| formula | symmetry | system | observed | method | remark | ω<sub>max</sub>(Γ) [cm-1] |
|---|---|---|---|---|---|---|
| GeSnTe<sub>4</sub> | - | 2D slab | - | PET-OMAD-S (machine-learned potential) | without LO-TO splitting | 167 |
| cubic perovskite NaTaO<sub>3</sub> | - | - | - | LDA | without LO-TO splitting | 613 |
| ZnSiN<sub>2</sub> | P3m1 | (0001) plane strained biaxially by +3.6%, remaining dimensions unchanged | - | LDA | without LO-TO splitting | 966 |
| AlAs (aluminum arsenide) | - | (001) plane strained biaxially by -4.5%, remaining dimensions unchanged | unstrained AlAs (zinc blende, F-43m): highest zone-centre phonon 363 cm⁻¹ (Raman) | GGA-PBE | without LO-TO splitting | 389 |
| ZrV<sub>6</sub>N<sub>7</sub> (zirconium vanadium nitride) | R-3 | - | - | PET-OMat-S (machine-learned potential) | without LO-TO splitting | 667 |
| Li<sub>5</sub>HfP<sub>3</sub> (lithium hafnium phosphide) | C2/c | - | - | PET-OMat-S (machine-learned potential) | without LO-TO splitting | 443 |
| zinc-blende InP | F-43m | +2% biaxial strain in the (001) plane, other dimensions held | unstrained InP (zinc blende (B3), F-43m): highest zone-centre phonon 306.9 cm⁻¹ (confocal micro-Raman) | GGA-PBE | without LO-TO splitting | 268 |
| V-Mo-Ru compound V<sub>2</sub>MoRu | Fm-3m | at p = 6 GPa | - | WC | without LO-TO splitting | 266 |
| B<sub>2</sub>NP | R3m | -1% equibiaxial strain in (0001) | - | PET-MAD-S 1.6 (machine-learned potential) | without LO-TO splitting | 1012 |
| Rb<sub>2</sub>VNbO<sub>6</sub> (rubidium vanadium niobium oxide) | Fm-3m | - | - | PET-OMAD-S (machine-learned potential) | without LO-TO splitting | 789 |
| Sn<sub>2</sub>Si<sub>4</sub>C<sub>5</sub>Ge | Cm | - | - | PET-OMAD-S (machine-learned potential) | without LO-TO splitting | 789 |
| MoSSe | P-6m2 | uniaxial strain ε = +1% along [0001] | MoSSe (P3m1): highest zone-centre phonon 442 cm⁻¹ (film, 1 layer, 10 K, Raman) | SevenNet-l3i5+D3(BJ) (machine-learned potential) | without LO-TO splitting | 462 |
| GaAl<sub>2</sub>Sb<sub>3</sub> (gallium aluminum antimonide) | P3m1 | +2.4% equibiaxial strain in (10-10) | - | PET-OMAD-S+D3(BJ) (machine-learned potential) | without LO-TO splitting | 319 |
| Cr-Ir compound CrIr<sub>3</sub> | Pm-3m | - | - | LDA | without LO-TO splitting | 189 |
| Al4SbPAs2 | Pm | +1.5% uniaxial strain along [001], other dimensions held | - | GFN1-xTB (tight binding) | without LO-TO splitting | 400 |
| Lu<sub>2</sub>Si<sub>2</sub>O<sub>7</sub> | Fd-3m | - | - | MACE-MPA-0 (machine-learned potential) | without LO-TO splitting | 794 |
| beta-NaFeO2-type MgSiN<sub>2</sub> | - | +2.4% equibiaxial strain in (010) | unstrained MgSiN2 (wurtzite-derived orthorhombic, Pna21): highest zone-centre phonon 1026 cm⁻¹ (powder, Raman) | GGA-PBEsol | without LO-TO splitting | 917 |
| 2H-Si | - | - | highest zone-centre phonon 516 cm⁻¹ (4-layer polytype, powder, Raman at room temperature) | LDA | without LO-TO splitting | 508 |
| zinc blende ZnS | - | +1.6% [001] uniaxial strain, lateral dimensions fixed | unstrained ZnS (F-43m): highest zone-centre phonon 277 cm⁻¹ (Raman scattering at room temperature) | GGA-PBE | without LO-TO splitting | 253 |
| CuAl2-type Zr<sub>2</sub>Fe | - | uniaxial strain ε = +1% along [100] | - | PET-OMat-S (machine-learned potential) | without LO-TO splitting | 216 |
| Co-Ni-Sn compound Co<sub>3</sub>Ni<sub>4</sub>Sn<sub>4</sub> | P3m1 | - | - | MACE-MPA-0 (machine-learned potential) | without LO-TO splitting | 260 |
| K-Mg-Bi compound KMgBi | P4/nmm | - | - | PET-OMat-S (machine-learned potential) | without LO-TO splitting | 234 |
| CdZnSSe | P3m1 | at p = 2 GPa | - | Stillinger-Weber (force field) | without LO-TO splitting | 436 |
| SnPtTe4 | P-3m1 | - | - | LDA | without LO-TO splitting | 169 |